Computed values

Compound  Space group  Case  Method  Remark  Result  measured
BaCuSb  P6_3/mmc  (11-20) slab, film thickness 9.1 Å  N12-SX  -  calculated energy band gap 1.24 eV  -
Pb5STe4  R-3m  (11-20) slab, film thickness 9.0 Å  rSCAN  -  calculated energy band gap 1.25 eV  -
InGaSe2  Pmma  2D sheet, 1-layer-thick film  HSE06+D3  -  ionization energy 6.30 eV  -
Mg4Au3Bi  R-3m  -  MACE-MPA-0 (machine-learned potential)  -  ΔEf -0.45 eV atom⁻¹  -
La2CoPtO6  P21/c  neutral La vacancy, 40-atom cell  DFT-r2SCAN  -  calculated energy gap between occupied and unoccupied states 0.000 eV  -
TaNb2VC2  P3m1  (11-20) slab, film thickness 9.2 Å  r²SCAN+SOC  -  WF 3.40 eV  -
Ca2ZnGa6  C2/m  (110) slab, film thickness 10.1 Å  HISS  doubtful: the cells may differ in a second way, such as a distortion that only some of them made, so their differences needn't come from the stated change  WF 3.27 eV  -
CaCu2O3  Pmmn  -  SevenNet-0 (machine-learned potential)  -  cell volume per atom 12.7 A^3/atom  -
CdHg2Te3  I-4m2  (100) surface, 4.6 Å film  HISS  doubtful: it includes the strain energy of another functional's geometry  specific surface energy 0.15 J m⁻²  -
TaCoAl2  P4/mmm  (110) slab, film thickness 12.0 Å  DFT (LDA)  -  WF 4.45 eV  -
Ga2AlN3  P-4m2  neutral vacancy on the Ga sublattice (VGa) (site 1 of 3), 48 atoms per supercell  DFT-HSE06  doubtful: the cell, or its vacuum, may be too small for this result  calculated max. energy gap near EF 1.190 eV; calculated energy gap between occupied and unoccupied states 1.190 eV; total spin magnetic moment of the cell 1 μ_B; maximum local spin moment 0.400 μ_B  Ga2AlN3 (alloy, P63mc): band gap 4.09 eV (film, photoluminescence peak)
SrIr2Si2  I4/mmm  neutral Ir antisite on the Si site (IrSi), relative to the pure elements, supercell of 45 atoms  r²SCAN-L  doubtful: it includes the strain energy of another functional's geometry  E_form 2.09 eV  -
NbNi9Si2  P4/mmm  Ag on the Ni site (AgNi) (site 1 of 4), substitution level 1/36  DFT-PBEsol  -  near-Fermi-level density of states (DOS, window half-width ≈ 0.4 eV) 0.589 states/eV per atom  -
La2GaTe  Cmcm  Al on the Ga site (AlGa), substitution level 1/8  r²SCAN+SOC  doubtful: it includes the strain energy of another functional's geometry  substitution energy 0.49 eV  -
HfCu2Ni  Pmn2_1  -  SOGGA  -  near-Fermi-level density of states (DOS, window half-width ≈ 0.4 eV) 0.527 states/eV per atom  -
Cs2MoOBr5  I4mm  (100) slab, film thickness 11.2 Å  DFT-PBEsol  -  specific surface energy 0.09 J m⁻²  -
In2Al4As3Sb3  P3m1  neutral vacancy on the In sublattice (VIn) (next to 4 As), 48 atoms per supercell  r²SCAN50  doubtful: the moment doesn't fit the electron count, so bands are partly filled on this k-mesh  calculated max. energy gap near EF 0.340 eV; calculated energy gap between occupied and unoccupied states 0.000 eV; total spin magnetic moment of the cell 2.5 μ_B; maximum local spin moment 0.386 μ_B  -
A15 Ti3Pt  -  Ca on the Ti site (CaTi), substitution level 1/24  r²SCAN+SOC  -  near-Fermi-level density of states (DOS, window half-width ≈ 0.4 eV) 1.204 states/eV per atom  -
TaIrRh  P6_3/mmc  (10-10) slab, film thickness 3.8 Å  DFT-HSE06  -  calculated energy band gap 0.00 eV  -
Ta2WMo8  C2/m  (001) slab, film thickness 20.5 Å  DFT-HSE06  -  near-Fermi-level density of states (DOS, window half-width ≈ 0.2 eV) 0.513 states/eV per atom  -
Rh2AuIn  P4/mmm  neutral vacancy on the Rh sublattice (VRh), relative to the pure elements, supercell of 32 atoms  DFT-PBEsol  -  E_form 0.26 eV  -
Ir4CuAl5  P4/mmm  (110) slab, film thickness 8.4 Å  DFT-HSE06  doubtful: it includes the strain energy of another functional's geometry  specific surface energy 1.99 J m⁻²  -
CaB2N4H16  C2/m  neutral N interstitial (N_i), relative to the pure elements, supercell of 69 atoms  SCAN+rVV10  doubtful: it includes the strain energy of another functional's geometry  E_form 0.67 eV  -
CsO3Br  R3m  (11-20) slab, film thickness 9.7 Å  PBEsol+D3  -  calculated direct band gap 4.568 eV  -